TiPtSi2 [Pmn21] was studied in PET-MAD-S 1.6 (machine-learned potential), where its volume equals 14 Å³ per atom. ordered Zn0.5Cd0.5Te [R3m] (+0.75% isotropic strain within the (0001) plane) was studied in MACE-MPA-0 (machine-learned potential), where its volume equals 34 Å³ per atom. B2 CoFe [Pm-3m] was studied in DFT (LDA), where its volume equals 11 Å³ per atom. In experiments on it, the volume is 11.66 Å³/atom (diffraction). Within GFN1-xTB (tight binding), h-BN (at 6 GPa) is found to have a volume of 8 Å³ per atom. As measured, BN (P63/mmc) at ambient pressure has a volume of 9.04 Å³/atom (diffraction).